formula & space group & case & method & remark & result & lab value \\
\hline
KAlSe2 & I4/mcm & +2.4% biaxial strain in the (001) plane, other dimensions held & revTPSS & - & electron band mass 0.23 m_e & - \\
TiWO5 & Amm2 & - & DFT-PBEsol & - & E_f -2.51 eV atom⁻¹ & - \\
HFeOSe & Pm & - & PET-OMat-S (machine-learned potential) & doubtful: it relaxed to a cell whose proportions differ from the given one's by over 8% & Hill shear modulus 11.24 GPa; isotropic Young's modulus in the Voigt–Reuss–Hill (VRH) scheme 29.46 GPa; Hill-averaged Poisson ratio 0.310; polycrystalline P-wave velocity 3.148 km s⁻¹; S-wave velocity of the polycrystalline material 1.651 km s⁻¹; Debye temperature from elastic constants 221.5 K & - \\
ordered Cd0.2Hg0.4Zn0.4S & R3m, rhombohedral & - & DFT-HSE06 & - & calculated Eg (direct) 1.436 eV & - \\
CdCu2SSe3Si & Cm, monoclinic & - & DFT-r2SCAN & - & S-wave velocity of the polycrystalline material 2.280 km s⁻¹; Debye temperature from elastic constants 273.6 K & - \\
AlMoNb2 & Immm, orthorhombic & - & DFT-HSE06 & - & electronic density of states near the Fermi level (within about 0.2 eV) 0.545 states/eV per atom; ⟨vF⟩ 4.235 10⁵ m/s & - \\
Na2O & Fd-3m & +1% biaxial strain in the (111) plane & r²SCAN0 & - & calculated Eg (direct) 3.201 eV; elastic strain energy 0.675 meV per atom; mean biaxial stress (tension positive) 0.224 GPa & - \\
La4O12Ti3 & R-3, rhombohedral & (11-20) plane strained biaxially by -3% & DFT-HSE06 & - & calculated Eg (direct) 4.262 eV & unstrained La4O12Ti3 (R-3): band gap 3.9 eV (powder, diffuse reflectance) \\
Al2Co7 & P-3m1, trigonal & spin polarisation off & DFT (LDA) & doubtful: it includes the strain energy of another functional's geometry & relative energy (reference: run with ferromagnetic initial moments) 140.8 meV per Co atom & - \\
WPt5 & P4/mmm & at 15 GPa & DFT-PBEsol & - & mean atomic volume 14.4 Å³ per atom & - \\
Ag2TiCl6 & R-3 & - & DFT-r2SCAN & doubtful: it includes the strain energy of another functional's geometry & E_f -1.29 eV atom⁻¹ & - \\
ordered Hf0.5Zr0.5IrCoCd & P-4m2, tetragonal & at the lattice parameters of HfZrIr2Co2In2 & DFT (LDA) & - & electronic density of states near the Fermi level (within about 0.2 eV) 0.419 states/eV per atom & - \\
AlLa4SbSe2 & P2/m, monoclinic & - & DFT-HSE06 & - & mean atomic volume 31.1 Å³ per atom & - \\
Ag2S4ScTl & I-4, tetragonal & - & DFT-HSE06 & - & calculated Eg (direct) 1.942 eV & - \\
SrF2 (strontium fluoride) & P4/nmm, tetragonal & - & DFT-PBEsol & - & elastic stiffness constant C33 149.1 GPa; elastic stiffness constant C44 16.96 GPa; Hill-averaged Poisson ratio 0.336; polycrystalline P-wave velocity 4.582 km s⁻¹; S-wave velocity of the polycrystalline material 2.279 km s⁻¹; Debye temperature from elastic constants 310.0 K & SrF2 (cubic, Fm-3m): Poisson's ratio 0.29 (293 K, polycrystal average from single-crystal data); SrF2 (fluorite, Fm-3m): longitudinal speed of sound 5.435 km/s, transverse speed of sound 2.84 km/s (polycrystal), Debye temperature 374.7 K (298 K, from elastic constants, Hill average of single-crystal constants, ultrasonic pulse) \\
TaAs & Fm-3m & - & SCAN & - & electronic density of states near the Fermi level (within about 0.2 eV) 0.755 states/eV per atom; ⟨vF⟩ 6.522 10⁵ m/s & - \\